First-principles data

Sn2PbSi in I-42d, #122 by DFT-HSE06 -> average volume per atom 32.0 Å^3/atom
ZnGaAsO in Pca21 by DFT-r2SCAN -> average volume per atom 16.5 Å^3/atom
Ca2PF in Pmmn, #59, +3% (001) biaxial strain by DFT-r2SCAN -> average volume per atom 21.9 Å^3/atom
BaCuP in P6_3/mmc, #194 by DFT-HSE06 -> average volume per atom 23.6 Å^3/atom
SrClBr in P2_1/m, #11 by OFR2 -> average volume per atom 31.3 Å^3/atom
In2AlGaP2Sb2 in Pm, #6 by PET-OMat-S (machine-learned potential) -> average volume per atom 28.0 Å^3/atom
ScBiAl2O6 in R3, #146 by SG4 -> average volume per atom 10.3 Å^3/atom
AlP in I4/m, at 1 GPa by DFT-PBEsol -> average volume per atom 16.5 Å^3/atom
AlSb in P4_2/mnm, #136 by MACE-MPA-0+D3(BJ) (machine-learned potential) -> average volume per atom 30.5 Å^3/atom [lab value: AlSb (F-43m): volume = 28.86 Å³/atom (diffraction)]
AlGa2PBi2 in I-4m2, #119 by DFT-r2SCAN -> average volume per atom 27.7 Å^3/atom
B4PAsSb2 in Amm2, #38, -0.75% (010) biaxial strain by DFT-r2SCAN -> average volume per atom 15.1 Å^3/atom
Ta2NbWSe6 in R3, #146 by DFT-HSE06 -> average volume per atom 19.9 Å^3/atom
4H-SnS2 by r2SCAN+D3(BJ)+SOC -> average volume per atom 23.0 Å^3/atom
TaW2Mo in Immm, #71, under 16 GPa pressure by DFT-PBEsol -> average volume per atom 15.2 Å^3/atom
CdZn3S2Te2 in R3m, #160 by rev-vdW-DF2 -> average volume per atom 25.5 Å^3/atom
SrLa2ZnO5 in I4/mcm, #140 by DFT-PBEsol -> average volume per atom 14.5 Å^3/atom
Pd2Te2I3Br in Pm, #6 by rVV10 -> average volume per atom 30.7 Å^3/atom
Zr3Sc3Ru2Pd4 in I4/mmm, #139, -1.6% (110) biaxial strain by SevenNet-l3i5 (machine-learned potential) -> average volume per atom 18.1 Å^3/atom
La3YBi4 in Cmmm, #65 by BEEF-vdW -> average volume per atom 36.3 Å^3/atom
Si6Sn2CGe3 in Fmm2, #42 by MACE-MPA-0 (machine-learned potential) -> average volume per atom 21.9 Å^3/atom
TlSbF4 in C2, #5 by DFT-r2SCAN -> average volume per atom 19.5 Å^3/atom [lab value: TlSbF4 (P21/c): volume = 18.04 Å³/atom (diffraction)]
TiPdTe4 in P-3m1, #164 by OFR2 -> average volume per atom 26.0 Å^3/atom
ZnGeO3 in Amm2, #38 by MACE-MPA-0 (machine-learned potential) -> average volume per atom 14.8 Å^3/atom
HgPtCl6 in C2/m, -3% uniaxial strain along [001] by vdW-DF -> average volume per atom 26.7 Å^3/atom
YGe2TaO8 in I-4, #82 by DFT-PBEsol -> average volume per atom 10.5 Å^3/atom
Y3LuZn2In2 in I4mm, #107 by DFT-r2SCAN -> average volume per atom 24.0 Å^3/atom
ordered Sn0.125Si0.875 in P-4m2, #115, -1.2% (001) biaxial strain by DFT-r2SCAN -> average volume per atom 21.4 Å^3/atom
Pb2SnSTe2 in Imm2, #44 by DFT-PBEsol (remark: doubtful: it relaxed to a cell whose proportions differ from the given one's by over 8%) -> average volume per atom 30.0 Å^3/atom
In2GaAlSb4 in R3m by AM05 -> average volume per atom 32.0 Å^3/atom
KTlInTaSe4 in I222, #23 by DFT (LDA) -> average volume per atom 28.6 Å^3/atom
SrCaNI in P-3m1 by DFT-r2SCAN -> average volume per atom 24.8 Å^3/atom
HfW2O8 in P-3m1, #164, +0.8% (0001) biaxial strain by r2SCAN+D3(BJ)-ATM+SOC -> average volume per atom 16.0 Å^3/atom